DFT results

When Si2CGe [P3m1] is calculated with PBEsol, the V/N is 15.0 Å^3/atom.

When Nb2Pt [I4/mcm] is calculated with HSE06, the V/N is 17.5 Å^3/atom.

When intermetallic MgIrGa [I4mm, tetragonal] is calculated with r2SCAN, the V/N is 15.1 Å^3/atom.

When ordered CdS$_{0.25}$Se$_{0.75}$ [P$\bar{4}$3m, cubic] is calculated with r2SCAN, the V/N is 28.0 Å^3/atom.

When HfNb2TiC4 [P2/m] is calculated with HSEsol, the V/N is 10.9 Å^3/atom.

When Cd4 Mg3 Se2 Te5 [R3m, rhombohedral] is calculated with r2SCAN, the V/N is 32.6 Å^3/atom.

We ran PET-MAD-S 1.6 (machine-learned potential) on ScZrN$_{2}$ (scandium zirconium nitride) [R$\bar{3}$m, rhombohedral] and found that its V/N is 11.7 Å^3/atom.

When ordered Hg$_{0.5}$Cd$_{0.5}$Se [Cm, monoclinic] (at 4 GPa) is calculated with r2SCAN, the V/N is 27.3 Å^3/atom.

When Co3NiSi8 [Pm-3m] (+4.5% biaxial strain in the (110) plane) is calculated with optB88-vdW, the V/N is 13.6 Å^3/atom.

When ordered Hf$_{0.5}$Ti$_{0.5}$O$_{2}$ [I4$_{1}$/amd, tetragonal] is calculated with PET-OMAD-S (machine-learned potential), the V/N is 12.0 Å^3/atom.

We ran rigid-ion Morse (force field) on MgSnO$_{3}$ (magnesium tin oxide) [P2$_{1}$/m, monoclinic] (uniaxial strain ∥ [010]: -1.6%) and found that its V/N is 13.0 Å^3/atom.

In the lab, F4 Ge1 (I-43m) at ambient pressure shows a volume of 16.50 Å³/atom (diffraction). We ran PBEsol+D3 on F4 Ge1 [I$\bar{4}$3m, cubic] (at 6 GPa) and found that its V/N is 12.2 Å^3/atom.

When InSiTe2S [C2] is calculated with rVV10, the V/N is 29.2 Å^3/atom.

Experimentally, YInO3 (P63cm) has a volume of 13.86 Å³/atom (diffraction). We ran r2SCAN on YInO3 [Cm] and found that its V/N is 13.1 Å^3/atom.

When As1 O6 Sn1 V1 [P312, trigonal] is calculated with MACE-MPA-0 (machine-learned potential) (remark: not the ground state), the V/N is 11.1 Å^3/atom.

We ran r2SCAN on FeCuC5N6O [I4mm] (-1.2% biaxial strain in the (001) plane) and found that its V/N is 19.2 Å^3/atom.

We ran TM on ordered Ge$_{0.25}$Si$_{0.75}$O$_{2}$ [P2/m, monoclinic] and found that its V/N is 8.2 Å^3/atom.

We ran LDA on PdCoIn2 [Fm-3m] and found that its V/N is 15.5 Å^3/atom.

When Cl6 Ge1 Tl1 Y1 [P312, trigonal] is calculated with SevenNet-l3i5 (machine-learned potential), the V/N is 32.7 Å^3/atom.

When HfZr$_{3}$O (hafnium zirconium oxide) [Pm$\bar{3}$m, cubic] is calculated with PET-OMAD-S (machine-learned potential), the V/N is 18.0 Å^3/atom.

When intermetallic Lu$_{2}$AgSn [Fm$\bar{3}$m, cubic] is calculated with AM05, the V/N is 22.8 Å^3/atom.

When TaW2Nb2 [I4/mmm] is calculated with PBEsol, the V/N is 16.7 Å^3/atom.

When ordered W$_{0.75}$Mo$_{0.25}$STe [P3m1, trigonal] is calculated with r2SCAN+D3(BJ), the V/N is 21.4 Å^3/atom.

When intermetallic CdGa$_{2}$ [I4$_{1}$/amd, tetragonal] is calculated with r2SCAN, the V/N is 20.2 Å^3/atom.